Calculated properties

We ran GFN1-xTB (tight binding) on AlB6N4P3 [R3m, rhombohedral] (+1.5% biaxial strain parallel to (0001)) and found that its average volume per atom is 9.5 A^3/atom.

When Sn3Se4Te2 [P3m1, trigonal] is calculated with LDA (remark: doubtful: it relaxed to a cell whose proportions differ from the given one's by over 8%), the average volume per atom is 26.5 A^3/atom.

We ran LDA on CaC2-type BaO2 (-1.5% axial strain in the [110] direction) and found that its average volume per atom is 15.4 A^3/atom. Measurements on unstrained BaO2 (I4/mmm) find a volume of 16.33 Å³/atom (diffraction).

When Cu2ZnSiS2Se2 [Fmm2, orthorhombic] (6 GPa) is calculated with r2SCAN, the average volume per atom is 18.2 A^3/atom.

When In3BN4 [P-43m, cubic] is calculated with LAK, the average volume per atom is 12.9 A^3/atom.

When Cu2ZnGeTe4 [I-42m] (-4.5% uniaxial strain along [110]) is calculated with r2SCAN, the average volume per atom is 26.7 A^3/atom.

We ran LDA on Pb2SSe [I41/amd] (at 1 GPa) and found that its average volume per atom is 26.3 A^3/atom.

We ran r2SCAN on ScAuAg [I4mm, tetragonal] (-1% axial strain in the [110] direction) and found that its average volume per atom is 18.3 A^3/atom.

We ran vdW-DF-C09 on BaMgIn3 [I-4m2] (-1% biaxial strain in the (001) plane) and found that its average volume per atom is 28.5 A^3/atom.

When CaCdAl8O14 [C2, monoclinic] is calculated with vdW-DF3-opt2, the average volume per atom is 12.5 A^3/atom.

We ran HSE06 on Sn4AsI5 [C2/m, monoclinic] and found that its average volume per atom is 38.4 A^3/atom.

When Mg3Sc2Au2Zn [P-4m2, tetragonal] is calculated with PBEsol, the average volume per atom is 18.2 A^3/atom.

When orthorhombic tridymite (SiO2) [C2221] (+1% biaxial strain in the (001) plane) is calculated with r2SCAN+rVV10, the average volume per atom is 14.6 A^3/atom. Experiment gives unstrained SiO2 (C2221) a volume of 15.08 Å³/atom (diffraction).

When Ca3LaFe4C4 [I4mm, tetragonal] (-1% biaxial strain parallel to (100)) is calculated with r2SCAN, the average volume per atom is 16.0 A^3/atom.

When RbKAg2Se2 [P4mm] is calculated with TM, the average volume per atom is 26.3 A^3/atom.

When Sc6TaVO2 [Fm-3m] is calculated with HSE12s, the average volume per atom is 17.5 A^3/atom.